First-principles data

Formula & Symmetry & Case & Theory & Remark & Result & experiment \\
\hline
PdIn2GeTe5 & P21 & - & r²SCAN+rVV10 & - & ΔH$_f$ -0.31 eV atom⁻¹ & - \\
HfV4O6 & C2/m & - & r²SCAN+U & - & total magnetic moment per atom 0.00 μ_B/atom & - \\
monoclinic F$_8$SeTi & P2$_1$/c & - & r²SCAN & - & ΔH$_f$ -2.72 eV atom⁻¹ & - \\
tetragonal AlCo$_9$ & P4/m & compare: mixture & GGA-PBEsol & - & volume calculated with the PBEsol functional 10.64 Å³ per atom; formation energy calculated with the PBEsol functional -0.075 eV atom⁻¹; maximum atomic moment m$_{max}$ at the PBEsol level 1.57 μB & - \\
Ti6Cr6Ge3SiSb2 & P21/m & - & r²SCAN & - & total magnetic moment per atom 0.00 μ_B/atom & - \\
rhombohedral Bi$_2$HgSn & R$\bar{3}$m & - & r²SCAN+rVV10 & - & shear modulus G 18 GPa; tensile modulus 48 GPa & - \\
rhombohedral AlMnO$_2$ & R$\bar{3}$m & - & r²SCAN & - & mean atomic volume 10.2 Å³ per atom & - \\
spinel Cr$_2$S$_4$Zn & - & - & r²SCAN & - & total magnetic moment per atom 0.86 μ_B/atom & saturation moment per atom 0.8571 μB (single crystal, in a saturating field, 1.5 K, pulsed-field magnetisation) \\
hexagonal OTi & P$\bar{6}$2m & (11$\bar{2}$0)-oriented surface & r²SCAN & - & specific surface energy 1.86 J m-2 & - \\
monoclinic Cd$_3$Cu$_2$O$_5$ & P2$_1$/c & - & r²SCAN+U & - & total magnetic moment per atom 0.00 μ_B/atom & - \\
double perovskite Ba$_2$MnO$_6$W & Fm$\bar{3}$m & - & r²SCAN with spin-orbit coupling in second variation & - & μ$_{orb}$ of the most magnetic atom (r2SCAN) 0.009 μB & - \\
CoTi2WN5 & P-1 & - & r²SCAN & - & maximum on-site magnetic moment 1.79 μB; energy of the lowest non-ferromagnetic order relative to the ferromagnetic state -15 meV per magnetic atom & - \\
CrHfO5 & P41212 & - & r²SCAN+rVV10 & - & ΔH$_f$ -2.60 eV atom⁻¹ & - \\
Sr6GeRu3SbO18 & P1 & - & r²SCAN & - & calculated E$_g$ 0.79 eV & - \\
LaTe3 & Cmcm & no spin & r²SCAN+rVV10 & - & mean atomic volume 32.3 Å³ per atom & - \\
monoclinic KNdO$_{12}$P$_4$ & P2$_1$ & (110)-oriented surface & r²SCAN & may be polar & specific surface energy 0.85 J m-2 & - \\
rhombohedral CCrGe$_2$Zr$_2$ & R$\bar{3}$m & - & r²SCAN & - & D$_{calc}$ 6.61 g/cc; decomposition energy (negative if stable) 90 meV per atom; atomisation energy per atom 5.61 eV atom⁻¹; DOS at E$_F$ 0.34 per eV per atom & - \\
Cd2VSbO6 & P21/c & - & r²SCAN+U & - & D$_{calc}$ 7.14 g/cc; decomposition energy (negative if stable) 9 meV per atom & - \\
tetragonal CoFe$_4$V & P4/mmm & - & r²SCAN & - & calculated E$_g$ 0.00 eV & - \\
cubic O$_4$SiV$_2$ & Fd$\bar{3}$m & start: r²SCAN & G₀W₀@r²SCAN & - & G₀W₀(r²SCAN) bandgap 2.38 eV; G0W0/r2SCAN lowest spin-allowed direct bandgap 2.38 eV; spin splitting of the conduction band edge (r2SCAN+G0W0) 0.00 eV; quasiparticle spin splitting of the VB edge in r²SCAN-based G_0W_0 0.00 eV & - \\
Ba4Mn2TaSbO11F & I41md & (110) surface & r²SCAN & - & specific surface energy 1.05 J m-2 & - \\
tetragonal Fe$_2$IrNi$_2$ & P4$_2$/mnm & - & r²SCAN & - & maximum on-site magnetic moment 3.21 μB; magnetisation μ$_{0M}$ 1.64 T; unsigned degree of spin polarisation at E$_F$ 26 %; energy of the lowest non-ferromagnetic order relative to the ferromagnetic state 30 meV per magnetic atom & - \\
orthorhombic Fe$_2$MnN$_3$ & Imm2 & (051)-oriented surface & r²SCAN & - & specific surface energy 1.49 J m-2 & - \\
hexagonal BiLi$_4$SbTl$_2$ & P6$_3$/mmc & - & r²SCAN+rVV10 & - & ΔH$_f$ -0.42 eV atom⁻¹ & - \\